compound; space group; case; functional; remark; result; experimental value
Ag3Al; Pm-3m; -; PET-OMAD-S (machine-learned potential); -; "arithmetic mean of the Voigt and Reuss shear moduli 28.84 GPa; modulus of elasticity (Hill average) 79.33 GPa; maximum zone-centre vibrational frequency of the computational cell 207.4 cm^-1; ΔH_mix from the Fm-3m end members Al and Ag -79.86 meV per atom; Poisson's ratio (Hill) 0.376; polycrystalline P-wave velocity 4.015 km s⁻¹"; -
γ-Cu3Sn; Fm-3m; -; r2SCAN meta-GGA; -; "density of states within about 0.2 eV of the Fermi energy 0.203 states/eV per atom; average band velocity magnitude at E_F 12.91 10⁵ m/s; directionally averaged bare plasma frequency 7.869 eV; orientation-averaged ρλ product 10.10 10⁻¹⁶ Ω m²"; -
3C-SiC; F-43m; at 9 GPa; DFT (PBEsol); -; CBM effective mass 0.28 m₀; SiC (cubic, F-43m) at ambient pressure: electron mass = 0.345 m_e (average mass at X valley)
2H-SZn; -; -; PBE+rVV10L+U; -; V/N 19.1 Å3/atom; volume = 19.81 Å³/atom (diffraction)
niccolite (AsNi); -; at 4 GPa; DFT-LDA; -; "density of states within about 0.2 eV of the Fermi energy 0.514 states/eV per atom; average band velocity magnitude at E_F 6.064 10⁵ m/s"; -
2H-LiNbS2; P63/mmc; -; DFT (PBEsol); -; hole eff. mass (directional harmonic avg.) 0.582 m₀; -
B2 InY; Pm-3m; -; DFT-LDA; -; V/N 24.5 Å3/atom; volume = 27.65 Å³/atom (diffraction)
CsF4H2K; I422; -; SCAN; -; CBM effective mass 0.53 m₀; -
NaCl-type SbSn; -; -; DFT (PBEsol); -; "density of states within about 0.2 eV of the Fermi energy 0.442 states/eV per atom; average band velocity magnitude at E_F 13.60 10⁵ m/s; arithmetic mean of the Voigt and Reuss shear moduli 28.60 GPa; modulus of elasticity (Hill average) 73.92 GPa; elastic constant C11 142.1 GPa; elastic constant C12 17.97 GPa"; -
ZnCdTe2; P-4m2; -; DFT (PBE); -; V/N 32.5 Å3/atom; -
zinc-blende CdTe; F-43m; -; DFT (PBEsol); -; "lattice thermal conductivity (κ_xx + κ_yy + κ_zz)/3 at room temperature 6.021 W/m-K; κ_l,avg (300 K, no isotope scattering) 6.165 W/m-K"; thermal conductivity = 7.5 W/(m K) (300 K)
H3IK4; Pm-3m; -; AM05; -; V/N 33.2 Å3/atom; -
O2Ru; P4_2/mnm; -; r2SCAN meta-GGA; -; electrical resistivity at 300 K 32.7 μΩ-cm; resistivity = 35 μΩ cm
Ge2TiW; P4mm; -; PET-MAD-S 1.6 (machine-learned potential); -; ΔE_f -0.16 eV atom⁻¹; -
fluorite-type CoSi2; -; +2% strain along the [110] axis, no transverse cell relaxation; r2SCAN meta-GGA; -; "lowest q = 0 optical phonon frequency ν_opt (minus sign if imaginary) 315.5 cm^-1; dimensionless electron–phonon coupling λ_el-ph 0.405; mean free path l_e of conduction electrons at room temperature 10.35 nm"; -
rock-salt TeZn; Fm-3m; -; DFT (PBEsol); -; "polycrystalline P-wave velocity 3.759 km s⁻¹; transverse elastic wave velocity in the polycrystal 1.922 km s⁻¹; Debye temperature (elastic) 226.5 K"; "TeZn (F-43m): longitudinal speed of sound = 3.8 km/s (298 K); TeZn (cubic, F-43m): Debye temperature = 225 K (single crystal)"
ordered Ge0.75Si0.25; P3m1; -1.5% isotropic strain within the (0001) plane; DFT (PBEsol); doubtful: the gap is so narrow that the bands may be crossed or inverted; calculated band gap 0.05 eV; -
Cu3TaS4; I-42m; -; r2SCAN meta-GGA; -; compression modulus 85 GPa; -
beta-Li3N; -; -; r2SCAN meta-GGA; -; V/N 8.4 Å3/atom; Li3N (P6/mmm): volume = 11.36 Å³/atom (diffraction)
tetragonal C2La; -; +2% strain along the [110] axis, no transverse cell relaxation; RPBE; -; calculated band gap 0.00 eV; unstrained C2La (tI6 (CaC2 type), I4/mmm): band gap = 0 eV (a metal, no gap)
c-BN; -; -; PET-OMat-S (machine-learned potential); -; V/N 5.9 Å3/atom; volume = 5.91 Å³/atom (diffraction)
AgMo; Cmme; -; PET-MAD-S 1.6 (machine-learned potential); without LO-TO splitting; highest phonon wavenumber at q = 0 (without LO–TO splitting) 237 cm^-1; -
N4TiY3; Pm-3m; -; PET-OMAD-S (machine-learned potential); -; ΔE_f -1.73 eV atom⁻¹; -
cubic AsGa; -; +3% isotropic strain within the (001) plane; GFN1-xTB (tight binding); -; V/N 24.7 Å3/atom; unstrained AsGa (F-43m): volume = 22.59 Å³/atom (diffraction)
face-centered cubic Au; -; -; DFT (PBE); -; V/N 18.0 Å3/atom; volume = 16.96 Å³/atom (diffraction)
beta-LiAl; Fd-3m; at 15 GPa; RPBE; doubtful; density of states within about 0.2 eV of the Fermi energy 0.151 states/eV per atom; -
bcc Mo; -; [110]–[001] shear strain: +0.75%; spline MEAM (force field); -; "E(ε) − E(0) 0.267 meV per atom; shear stress component 0.719 GPa"; -
LaPbPd2; P4/mmm; -; DFT (PBEsol); -; V/N 21.5 Å3/atom; -
AlRh; P6_3/mmc; -; r2SCAN meta-GGA; -; electrical resistivity at 300 K 9.3 μΩ-cm; -
C2HfSi; P3m1; -; r2SCAN meta-GGA; -; CBM effective mass 0.32 m₀; -
Cu; Fm-3m; -0.75% isotropic strain within the (001) plane; DFT (PBE); -; "density of states within about 0.2 eV of the Fermi energy 0.303 states/eV per atom; average band velocity magnitude at E_F 10.92 10⁵ m/s; directionally averaged bare plasma frequency 8.957 eV; ħω_p,ab 8.955 eV; intraband plasma energy for polarisation parallel to the c axis 8.962 eV; orientation-averaged ρλ product 6.733 10⁻¹⁶ Ω m²"; unstrained Cu (Fm-3m): plasma energy = 9.3 eV (bulk), plasma energy = 9.3 eV (optical constants)
GaGeHSr; P3m1; +3% (0001) biaxial strain, out-of-plane dimension fixed; PET-MAD-S 1.6 (machine-learned potential); -; "E(ε) − E(0) 14.66 meV per atom; mean in-plane stress (negative in compression) 3.826 GPa"; -